First-principles data

PBE+D3(BJ) predicts that an atomically thin sheet of ordered GaSe₀.₅S₀.₅ (space group P6₃mc) (3 layers) has a mean nearest-neighbour distance of 2.419 angstrom, a separation of the outermost nuclei along the surface normal of 20.47 angstrom and an average interlayer spacing of 7.861 angstrom. PBE+D3(BJ) predicts that an atomically thin sheet of beta-InSe (1 layer) has a mean nearest-neighbour distance of 2.664 angstrom, a separation of the outermost nuclei along the surface normal of 5.389 angstrom and a cell parameter a of 4.032 angstrom. PET-MAD-S 1.6 (machine-learned potential) gives Tl3Br2I (space group P-6m2) a VRH shear modulus G of 5.78 GPa, a polycrystalline Young's modulus (Hill) of 15.63 GPa, an elastic modulus C11 of 20.51 GPa, an elastic modulus C12 of 14.53 GPa, an elastic modulus C13 of 14.82 GPa and an elastic modulus C33 of 30.51 GPa. PBEsol predicts that Si₂TiV (010) (space group Cmmm) (4.2 Å film) has a DOS within ~0.2 eV of EF of 0.822 states/eV per atom. revPBE gives the (110) surface of Cu (space group Fm-3m) (3.8 Å film) (remark: doubtful: it includes the strain energy of another functional's geometry) a specific surface energy of 1.36 J m⁻². Experimentally, Cu (Fm-3m) has a mean surface energy of 1.73 J/m² (at high temperature, in vacuum or inert gas, zero creep). r2SCAN+rVV10 predicts that O₂Os (100) (space group P4₂/mnm) (11.2 Å film) (remark: doubtful: it includes the strain energy of another functional's geometry) has a specific surface energy of 2.38 J m⁻². optB88-vdW predicts that a neutral missing germanium atom in ordered Sn₀.₁₂₅Si₀.₃₇₅Ge₀.₅ (space group P4̄3m) (32-atom cell, from the pure elements) (remark: doubtful: it includes the strain energy of another functional's geometry) has a ΔEf of 1.55 eV. PBE predicts that BrZr (space group R3̄m) has an average band velocity magnitude at EF of 1.930 10⁵ m/s. PET-MAD-S 1.6 (machine-learned potential) gives the (10-10) surface of NbMo2 (space group P-3m1) (10.5 Å film) (remark: doubtful: the cells may differ in a second way, such as a distortion that only some of them made, so their differences needn't come from the stated change) a specific surface energy of 2.25 J m⁻². PBE gives HfN₃Ti₂ (110) (space group I4/mmm) (4.4 Å film) a DOS within ~0.2 eV of EF of 0.513 states/eV per atom. PBEsol predicts that a neutral missing iron atom in Fe₂Ni (space group Immm) (27-atom cell) has a DOS within ~0.4 eV of EF of 1.022 states/eV per atom, a spin polarization around the Fermi energy of -40.18 %, a total magnetic moment per cell of 50.19 μ_B and a max. atomic spin moment ms of 2.665 μ_B. r2SCAN predicts that C₂Mg (001) (space group I4/mmm) (14.1 Å film) has a specific surface energy of 1.09 J m⁻². PBE predicts that the (10-10) surface of alpha-Ta2C (space group P-3m1) (10.7 Å film) has a work function Φ of 3.15 eV. LDA predicts that rhombohedral NaNbO₃ (112̄0) (space group R3c) (8.1 Å film) has an ionization energy of 7.50 eV. PBE predicts that CuPt-ordered GaAs₀.₅Sb₀.₅ (space group R3m) has an atomic volume of 27.0 Å³/atom. PBEsol gives In₂PSbSr (112̄0) (space group P6₃mc) (4.4 Å film) a calculated smallest direct gap of 0.525 eV. rSCAN predicts that an atomically thin sheet of SSeW (space group R3m) (1 layer) (remark: doubtful: it includes the strain energy of another functional's geometry) has a formation energy from the elements of -0.74 eV atom⁻¹. rev-vdW-DF2 predicts that Cu₂S₄SnZn (space group I4̄) has an atomic volume of 20.5 Å³/atom. In experiments on it, the volume is 20.02 Å³/atom (293 K, diffraction). PBEsol predicts that a sheet of HfZrSe6 (remark: doubtful) has a conduction band minimum below the vacuum level of 5.01 eV. HSE06 gives BiNaS₂ (112̄0) (space group R3̄m) (8.0 Å film) a calculated smallest direct gap of 2.704 eV. When BiNaS2 (alloy, Fm-3m) is measured, the band gap is 1.4 eV (nanostructure, optical absorption). HSEsol predicts that the (11-20) surface of Mg2Zn3S5 (space group R3m) (7.7 Å film) has an ionization energy of 6.93 eV. HSE06 predicts that an atomically thin sheet of orthorhombic GeSe (2 layers) has an ionization energy of 4.87 eV. In the lab, GeSe (orthorhombic (GeS-type, Pnma)) shows an ionisation energy of 5.47 eV (photoemission). PBEsol predicts that NiPtSi₂ (010) (space group Pmc2₁) (5.8 Å film) has a specific surface energy of 2.30 J m⁻². PBE gives Ge substituting for Sb in Na2AgSb (space group Cmcm) (12.5% Ge) a cell parameter a of 9.329 angstrom, a b-axis lattice constant of 7.829 angstrom, a length of lattice vector c of 5.816 angstrom, an average nearest-neighbor distance at the 2-coordinate dopant site of 2.601 angstrom and a relative variation of the volume per atom of -1.312 %. LDA predicts that ordered GaTe₀.₅Se₀.₅ (space group Cm) has an electron band mass of 0.17 m0. PBEsol gives MgO₃S₂Zn₄ (space group Cm) (remark: doubtful) a hole effective mass (harmonic mean over directions) of 0.699 m0. HSE06@PBE predicts that O₆SnSr₂Zr (100) (space group I4/m) (8.7 Å film) has a calculated band gap Eg of 4.24 eV. AM05 predicts that AsMn (001) (space group Pnma) (6.0 Å film) has a magnetic moment per atom of 1.20 μB/atom. PBEsol gives CoHfSi (110) (space group F4̄3m) (10.1 Å film) a mean nearest-neighbour distance of 2.383 angstrom, a slab thickness between the outermost nuclei of 8.102 angstrom and a shortest interatomic distance of 2.317 angstrom. r2SCAN gives substitutional phosphorus on the germanium site in GeSi₅ (space group Cmc2₁) (16.7% P) a cell parameter a of 3.888 angstrom, a b-axis lattice constant of 10.70 angstrom, a length of lattice vector c of 12.61 angstrom, an average nearest-neighbor distance at the 4-coordinate dopant site of 2.327 angstrom and a relative variation of the volume per atom of -0.819 %. PBE gives the (100) surface of TiIrO4 (space group Cmmm) (6.4 Å film) (remark: doubtful: it includes the strain energy of another functional's geometry) a specific surface energy of 1.09 J m⁻². PBE predicts that La₃O₆Y (112̄0) (space group P3m1) (3.8 Å film) has an ionization energy of 4.09 eV.